Computed values

[rigid-ion Morse (force field)] triclinic Ti5SiO12 (P1): volume = 15.8 Å³ per atom
[SevenNet-l3i5 (machine-learned potential)] monoclinic Sr2Ni2Sn2N (C2/m): volume = 21.6 Å³ per atom
[HSE06 hybrid DFT] YNi4SnAl2 (C2/m): volume = 15.4 Å³ per atom
[HSE06 hybrid DFT] tetragonal Ti2RuPtBi2 (I-42d): volume = 20.3 Å³ per atom
[HISS] NiAs-type NiTe: volume = 17.7 Å³ per atom; vs experimental value: volume = 18.15 Å³/atom (diffraction)
[r2SCAN meta-GGA] Sr2O5I (C2): volume = 18.4 Å³ per atom
[r2SCAN meta-GGA] monoclinic Sr2Na4SeS3 (Cm): volume = 25.3 Å³ per atom
[r2SCAN meta-GGA] tetragonal YTiNbIr2 (I-4m2): volume = 19.8 Å³ per atom